First-principles data

Compound	Space group	System	experiment	Functional	Remark	Result
LiDyW2O8	P2/c	neutral O vacancy	-	r²SCAN	4f moments left out	change in net spin moment caused by a single vacancy 0.00 Bohr magnetons
FePW	Pnma	-	-	r²SCAN	the magnetic order is undecided	magnetic moment per atom 0.00 μB/atom
HfPd5	C2/m	(13-1) surface	-	r²SCAN+rVV10	-	surface energy per unit area 1.89 J/m^2
AsPSr2Zn	Pmmn	-	-	DD-r²SCANH with spin-orbit coupling	-	theoretical VBM–CBM gap 0.96 eV
orthorhombic LaO3Sc	-	-	density 5.786 g/cm³ (perovskite, from unit-cell volume)	r²SCAN	-	density 5.79 g/cm^3; E_compound − E_competing phases -62 meV atom⁻¹; cohesive energy 7.12 eV/atom
CrMn2O6Sb	R3	-	CrMn2O6Sb (P21/c): volume 10.63 Å³/atom (300 K, diffraction)	r²SCAN+U	-	mean atomic volume 11.3 Å³/atom
Sr2ZnS3	Pnma	(101) surface	-	r²SCAN	-	surface energy per unit area 0.62 J/m^2
Ba3La8AuF32	P1	-	-	PBE0	-	ΔHf -4.04 eV/atom
HfZr4O	C2/c	(31-1) surface	-	r²SCAN	-	surface energy per unit area 2.01 J/m^2
La36O72SW5	P-1	-	-	HSE	-	theoretical VBM–CBM gap 4.15 eV
C5HfZr4	R-3m	-	-	r²SCAN	-	ΔHf -1.02 eV/atom
MoCr2MnAl2	P4mm	(001) surface	-	RPBE	-	C adsorption energy (RPBE) 1.21 eV
Mg3S4Zn	P-43m	-	-	r²SCAN	-	conduction-band density of states effective mass 0.27 mₑ; valence-band DOS effective mass 4.55 mₑ; minimum energy separation to the next conduction band for states near the CBM 0.52 eV; electron effective mass in the lightest direction 0.27 mₑ; maximum directional electron effective mass 0.27 mₑ; energy separation between the CBM and the opposite-spin conduction band edge 0.00 eV
BeCd3O4	Pmn21	sodium replacing cadmium (Na(Cd))	-	the study of a defect (r²SCAN, against HSE06's band edges, with one trapped carrier's self-interaction removed)	-	ΔHf of the defect at EF = E_VBM + Eg/2 in its most favorable growth limit 0.90 eV; defect formation energy at mid-gap on the lowest-energy site under the most favorable growth conditions 0.90 eV
F6Mn2Sr	P-31m	-	-	r²SCAN+U+rVV10	-	mean atomic volume 15.1 Å³/atom
inverse Heusler CoFe2Si(110) surface	F-43m	-	-	BEEF-vdW, on RPBE's structures	-	energy of adsorption Ead of oxygen at the BEEF-vdW level -0.57 eV; energy of adsorption Ead of carbon at the BEEF-vdW level 1.46 eV; ΔE_C* − ΔE_O* from BEEF-vdW 2.02 eV